Cd3SeTe2 (P3m1) (lattice parameters set to Hg3SeTe2 values) was studied in PET-OMat-S+D3(BJ) (machine-learned potential), where its shear modulus (Hill average) equals 13.22 GPa, its Young's modulus (Hill average) equals 35.58 GPa, its elastic constant C11 equals 60.49 GPa, its elastic constant C12 equals 29.67 GPa, its elastic constant C13 equals 25.19 GPa and its elastic constant C33 equals 64.72 GPa. Al2TaSbO8 (Cm) was studied in GGA-PBEsol, where its shear modulus (Hill average) equals 77.92 GPa, its Young's modulus (Hill average) equals 204.5 GPa, its Poisson's ratio (Hill average) equals 0.312, its longitudinal speed of sound in a polycrystal equals 7.090 km/s and its transverse speed of sound in a polycrystal equals 3.706 km/s. Within PBEsol+U, wurtzite CuCl (P63mc) is found to have a shear modulus (Hill average) of 12.59 GPa, a Young's modulus (Hill average) of 35.05 GPa, an elastic constant C11 of 70.37 GPa, an elastic constant C12 of 46.83 GPa and an elastic constant C13 of 42.43 GPa. Measurements on CuCl (F-43m) find a Young's modulus of 24.8 GPa. Measurements on CuCl (zincblende, F-43m) find a shear modulus of 8.78 GPa (Hill average from single-crystal stiffnesses, ultrasonic pulse). Within PET-OMat-S (machine-learned potential), HgCd2S2Se (Imm2) is found to have a shear modulus (Hill average) of 16.20 GPa and a Young's modulus (Hill average) of 43.74 GPa. Within SevenNet-0 (machine-learned potential), Na3AsS3 (R3c) is found to have a shear modulus (Hill average) of 9.04 GPa, a Young's modulus (Hill average) of 23.53 GPa, an elastic constant C11 of 36.04 GPa, an elastic constant C12 of 17.02 GPa, an elastic constant C13 of 14.03 GPa and an elastic constant C33 of 22.42 GPa. Within PET-OMAD-S (machine-learned potential), LiZn2InSe4 (I-42m) is found to have a shear modulus (Hill average) of 20.17 GPa, a Young's modulus (Hill average) of 52.87 GPa, an elastic constant C11 of 61.68 GPa, an elastic constant C12 of 37.45 GPa, an elastic constant C13 of 38.27 GPa and an elastic constant C33 of 67.38 GPa. indium nitride (InN) was studied in GGA-PBEsol, where its shear modulus (Hill average) equals 53.85 GPa, its Young's modulus (Hill average) equals 142.7 GPa, its elastic constant C11 equals 215.0 GPa, its elastic constant C12 equals 108.0 GPa, its elastic constant C13 equals 89.23 GPa and its elastic constant C33 equals 223.2 GPa. In the lab, it shows a C12 of 104 GPa (298 K). In the lab, InN (P63mc) shows a C11 of 225 GPa (film, grazing-incidence inelastic x-ray scattering), a C13 of 108 GPa (film, grazing-incidence inelastic x-ray scattering) and a C33 of 265 GPa (film, grazing-incidence inelastic x-ray scattering). GeHfCSn (R3m) was studied in PET-OMAD-S (machine-learned potential), where its shear modulus (Hill average) equals 39.97 GPa, its Young's modulus (Hill average) equals 105.9 GPa, its elastic constant C11 equals 146.2 GPa, its elastic constant C12 equals 63.71 GPa, its elastic constant C13 equals 69.84 GPa and its elastic constant C33 equals 226.4 GPa.